Computed values

According to HSE06, Cu1 Li1 O2 [C2/m, monoclinic] has a calculated E_g^dir of 2.81 eV. At the r²SCAN level, Ir1 K1 Te2 [R3̄m, rhombohedral] shows a density ρ of 7.17 g/cm³ and an energy of cohesion of 3.76 eV atom⁻¹. According to r2SCAN+U, Cr2 Nb1 O6 [P2₁, monoclinic] has a volume of 10 Å³ per atom. At the HSE06 level, Li3 O4 V1 [Pmn2₁, orthorhombic] shows a calculated E_g^dir of 5.83 eV. Measurements on it find an optical gap of 3.87 eV (single crystal, UV-visible transmission edge). At the r²SCAN level, LiY2CuGe2 [P21/m] shows an E_f of -0.8 eV atom⁻¹. According to PBE, VSi2O6 [P42/mnm] has a magnetic moment per atom of 0.0 μ_B/atom. According to HSE06, MgPdTe [F-43m] has a calculated energy band gap of 0.0 eV. At the r²SCAN level, Ir1 Ni4 Re3 [P6̄m2, hexagonal] shows a bulk modulus B_0 of 301 GPa. At the r2SCAN, harmonic level, Cd1 K1 Na1 Te2 [I4̄m2, tetragonal] (element: K) shows a r2SCAN frequency of the lowest optical mode at Γ (negative values denote imaginary frequencies) of 47 cm^-1, a highest optical phonon frequency at the Gamma point calculated with r2SCAN without LO/TO splitting of 212 cm^-1, a lowest r2SCAN vibrational frequency among modes that double the unit cell (negative for an imaginary mode) of -2 cm^-1 and an ω_max (r2SCAN) of 220 cm^-1. According to HSE06, SbPO4 [P21/m] has a calculated energy band gap of 5.6 eV. At the r²SCAN level, TaB2C [Pmma] shows a magnetic moment per atom of 0.0 μ_B/atom. According to r²SCAN, Ac1 O4 Pa1 [C2/m, monoclinic] has a density ρ of 9.68 g/cm³ and an energy of cohesion of 7.43 eV atom⁻¹. At the PBE level, NbMoB [Fmmm] shows a calculated energy band gap of 0.0 eV. According to r2SCAN+rVV10, As1 Cs3 [Fm3̄m, cubic] has a volume of 41 Å³ per atom. Experimentally, As1 Cs3 (P63cm) has a volume of 46.77 Å³/atom (293 K, diffraction). According to r²SCAN, ordered Ta₀.₅Nb₀.₅C [R3̄m, rhombohedral] has a magnetic moment per atom of 0.0 μ_B/atom. According to PBEsol, fully quasi-harmonic, B1 Ni1 Ta1 [Pnma, orthorhombic] has a direction-averaged CLTE (PBEsol, full QHA, T = 300 K) of 6.5 ×10⁻⁶ K⁻¹.